Simulation summary

Within LDA, BaGeN (R3̄m, no. 166) is found to have a calculated band gap of 0.00 eV. Mn₉CoPt₂ (P3̄m1, no. 164) was studied in TM (remark: not the ground state), where its magnetic moment equals 0.40 μB/atom. Within BEEF-vdW, MnNi₂ (C2/m, no. 12) (remark: not the ground state; doubtful: it includes the strain energy of another functional's geometry) is found to have a formation energy of -0.09 eV/atom. CsInRuH₆ (P312, no. 149) was studied in HSE06 (remark: without LO-TO splitting), where its highest zone-center phonon equals 1934 cm-1. ZrMoSe₃Te (P3m1, no. 156) ((0001) plane strained biaxially by -1%) was studied in TPSS, where its calculated band gap equals 0.00 eV. LiClF₆ (R3̄, no. 148) was studied in PET-MAD-S 1.6 (machine-learned potential) (remark: doubtful: it relaxed to a cell whose proportions differ from the given one's by over 8%; without LO-TO splitting), where its highest zone-center phonon equals 663 cm-1. Pd₂PtAl (P4/mmm, no. 123) was studied in PET-OMat-S (machine-learned potential), where its elastic constant C44 equals 87.38 GPa, its Poisson's ratio (Hill average) equals 0.350, its longitudinal speed of sound in a polycrystal equals 4.590 km/s, its transverse speed of sound in a polycrystal equals 2.202 km/s and its elastic Debye temperature equals 299.9 K. Within r²SCAN+rVV10, W2SO5 (P4mm) (remark: doubtful: it relaxed to a cell whose proportions differ from the given one's by over 8%) is found to have a volume of 17.4 Å³/atom. CdSn₃O₄ (Amm2, no. 38) ((001) plane strained biaxially by +1%) was studied in HSE06+D3(BJ) (remark: doubtful), where its calculated smallest direct gap equals 1.907 eV. Lu₂O₃ (lutetium(III) oxide) (Pnma, no. 62) was studied in r2SCAN, where its static dielectric constant equals 24.6. In experiments on Lu2O3 (Ia-3), the static permittivity is 12.9 (polycrystal, 298 K). Within PBEsol, SnSi3 (R-3m) (on the lattice of GeSi3) is found to have a density of states within about 0.2 eV of the Fermi level of 0.104 states/eV per atom. Within PBEsol+D3, SrAg₂Al₂ (I4/mmm, no. 139) (remark: doubtful: it includes the strain energy of another functional's geometry) is found to have a formation energy of -0.28 eV/atom. Ti₄TaRu₃Al₂ (P4mm, no. 99) was studied in SCAN (remark: doubtful: it includes the strain energy of another functional's geometry), where its formation energy equals -0.56 eV/atom. Ga₇NP₃As₃ (R3m, no. 160) was studied in PBEsol, where its formation energy equals -0.26 eV/atom. In2AlBN4 (I-4) (-1% uniaxial strain along [110]) was studied in HSE06, where its calculated smallest direct gap equals 2.695 eV. Within PBEsol+DMFT, InCrO₂ (R3̄m, no. 166) (biaxially strained by +1.5% in the (112̄0) plane, cell otherwise fixed) is found to have a largest lasting moment of a d shell in the paramagnet of 2.935 μB and a largest instantaneous moment of a d shell of 3.077 μB. PbZn₅S₄Te₂ (Cm, no. 8) was studied in PET-MAD-S 1.6 (machine-learned potential), where its lowest optical phonon at the zone centre (negative if imaginary) equals 34.31 cm⁻¹. half-Heusler ScPtBi was studied in LDA, where its shear modulus (Hill average) equals 48.87 GPa, its Young's modulus (Hill average) equals 128.8 GPa, its elastic constant C11 equals 174.6 GPa, its elastic constant C12 equals 89.87 GPa, its elastic constant C44 equals 53.75 GPa and its Poisson's ratio (Hill average) equals 0.318. YNbO₄ (yttrium orthoniobate) (C2/m, no. 12) was studied in HSE06, where its calculated band gap equals 4.87 eV. Measurements on YNbO4 (C2/c) find a band gap of 4.1 eV (powder, absorption edge and luminescence excitation). Within HSE06, RbAuO₂ (C2/m, no. 12) (at the lattice parameters of KAuO₂) is found to have a calculated band gap of 3.05 eV. GaAl₃As₃Sb (P3m1, no. 156) was studied in LDA (remark: doubtful: the gap is so narrow that the bands may be crossed or inverted), where its calculated band gap equals 0.07 eV. Ba₃SrAsSbBr₂ (Pm, no. 6) was studied in PBEsol, where its transverse speed of sound in a polycrystal equals 1.747 km/s and its elastic Debye temperature equals 172.6 K. LaGa2 (I41/amd) was studied in PBEsol (remark: without LO-TO splitting), where its highest zone-center phonon equals 240 cm-1. Within PET-OMAD-S (machine-learned potential), A15 Nb₃Bi is found to have a shear modulus (Hill average) of 64.91 GPa, a Young's modulus (Hill average) of 171.5 GPa, an elastic constant C11 of 270.1 GPa, an elastic constant C12 of 104.6 GPa, an elastic constant C44 of 55.14 GPa and a Poisson's ratio (Hill average) of 0.321.